Computed values

Crystal, Symmetry, System, Functional, Result, experimental value
La2SnS5, #55, -, r²SCAN+rVV10, calculated EP at the smallest direct gap 0.75 eV, -
Ti4CN2, Cmmm, -, anisotropic Eliashberg theory in r²SCAN, superconducting transition temperature from anisotropic Eliashberg theory with the r2SCAN functional 0.0 K, -
Lu2Cu6ScIn3O12, R-3, -, r²SCAN+U, average volume per atom 13.8 Å³ per atom, -
LiNbO2, P63/mmc, -, "an independent-particle absorption spectrum (r²SCAN+rVV10, shifted to HSE06's gap)", calculated absorption onset offset E_onset − Eg 0.00 eV; optical birefringence at 589 nm 1.347; refractive index at 589 nm 3.13, -
ScSe, P63/mmc, spin-orbit: if heavy, r2SCAN, "ρ(300 K) for 8 nm × 8 nm wire (r2SCAN, SOC-corrected where applicable) 32.4 μΩ·cm", -
Sc7B8O3, #164, -, r2SCAN, ΔEf -1.70 eV per atom, -
In2AsP, P3m1, temperature: 300, Boltzmann equation in r²SCAN+rVV10, "r²SCAN+rVV10 κl,avg at T = 300 K 33.4 W m⁻¹ K⁻¹; smallest principal value of the lattice thermal conductivity tensor at 300 K from the Boltzmann transport equation with r²SCAN 33.36 W m⁻¹ K⁻¹; lattice thermal conductivity anisotropy ratio κ_max/κ_min at 300 K (BTE, r2SCAN) 1.00; mean relative phonon linewidth at 300 K (BTE, r2SCAN) 0.80 %; off-diagonal share of the lattice thermal conductivity at 300 K from r2SCAN Boltzmann transport 0.00 %", -
W3O6(P2O7), #62, -, r²SCAN+rVV10, average volume per atom 13.6 Å³ per atom, volume 13.77 Å³/atom (diffraction)
Mg2RuH4, #63, -, r2SCAN, calculated bandgap 1.15 eV, -
BaNiC2, #76, temperature: 300, r²SCAN+rVV10, "largest principal value of the r2SCAN BTE lattice thermal conductivity tensor at 300 K 3.51 W m⁻¹ K⁻¹; isotopically pure average lattice thermal conductivity at 300 K (r2SCAN, BTE) 2.68 W m⁻¹ K⁻¹; relative weight of four-phonon processes in the scattering of heat-conducting phonons at 300 K (r2SCAN Boltzmann transport) 11.5 %; phonon mean-free-path at a normalised accumulated thermal conductivity of 0.5 at 300 K (Peierls–Boltzmann equation, r²SCAN) 25.5 nm; BTE-calculated LTC along the a axis at 300 K using r2SCAN 2.21 W m⁻¹ K⁻¹; κL along b at 300 K (r2SCAN, phonon BTE) 2.21 W m⁻¹ K⁻¹", -
In4Bi3Sb, #99, -, r²SCAN+rVV10, average volume per atom 30.1 Å³ per atom, -
Ga2Al2Hf3Sn2O16, #12, -, PBEsol, shear modulus 78 GPa; Young modulus 204 GPa, -
(100)-oriented LaNiSb surface, #216, without spin polarization, r2SCAN, ionization potential 3.39 eV, -
TlBa2PbO6, #53, -, r²SCAN+rVV10, magnetic moment 0.00 Bohr magnetons per atom, -
(11-2)-oriented CsTaI6 surface, #15, -, r²SCAN+rVV10, γ_surf 0.20 J/m^2, -
ordered Hf0.5Ti0.5SnO3, #146, -, r2SCAN, compression modulus 31 GPa, -